r²SCAN run on double perovskite Sr2AlNbO6, (110) biaxial strain, ε_∥ = +1%, ε_⊥ = 0 finished: strain energy per atom = 3.230 meV atom⁻¹, mean in-plane normal stress in the tension-positive convention = 4.281 GPa
PET-OMAD-S (machine-learned potential) run on LaMg4Ge3 (P4/mmm, #123) finished: C44 = 23.70 GPa, ν (Hill average) = 0.292, longitudinal acoustic velocity (polycrystalline average) = 4.528 km s⁻¹, polycrystalline transverse sound velocity = 2.452 km s⁻¹, Debye characteristic temperature from elastic data = 292.0 K
MS0 run on BaSrMg2 (P4/mmm) finished: average volume per atom = 39 Å3/atom
SevenNet-l3i5 (machine-learned potential) run on AuGaSeS (C2, #5) finished: formation energy per atom = -0.4 eV per atom
LDA run on Ca2PbTe3 (Immm, #71) finished: Γ-point frequency of the computational cell's topmost phonon branch = 201.4 cm^-1
HSE run on SrBr2 (P4_2/mnm, #136) finished: calculated smallest valence-to-conduction band gap at the same k-point = 5.608 eV
HSE run on Mg2CuInSe4 (Cm) finished: electron band mass = 0.15 m0
HISS run on Au2Cu2Sn (I4mm) finished: electronic density of states near the Fermi level (within about 0.2 eV) = 0.199 states/eV per atom
GGA-PBEsol run on Nb2Pt (I4/mcm), +1.6% biaxial strain in the (001) plane finished: electronic density of states near the Fermi level (within about 0.2 eV) = 0.948 states/eV per atom, strain energy per atom = 12.01 meV atom⁻¹, mean in-plane normal stress in the tension-positive convention = 6.837 GPa
r²SCAN+D3(BJ) run on 2H-TaS2 (P6_3/mmc, #194), uniaxially strained by +1.5% along [1-100] finished: unit-cell parameter a = 3.353 angstrom, c lattice constant = 12.09 angstrom, calculated density = 6.984 g/cm3, nearest-neighbor distance averaged over all atoms = 2.466 angstrom, shortest S nearest-neighbour distance = 2.466 angstrom, maximum first-shell S–neighbour separation r_max = 2.480 angstrom [experiment: unstrained TaS2 (2s, P63/mmc): density = 6.93 g/cm³ (x-ray); unstrained TaS2 (P63/mmc): a = 3.315, c = 12.06 Å (powder XRD)]
r²SCAN run on Ga2AlP2As (Cm, #8) (remark: doubtful) finished: electron band mass = 0.35 m0
GGA-PBEsol run on Pb2ZnSSe2 (Imm2, #44) (remark: doubtful) finished: total (electronic + ionic) dielectric constant = 30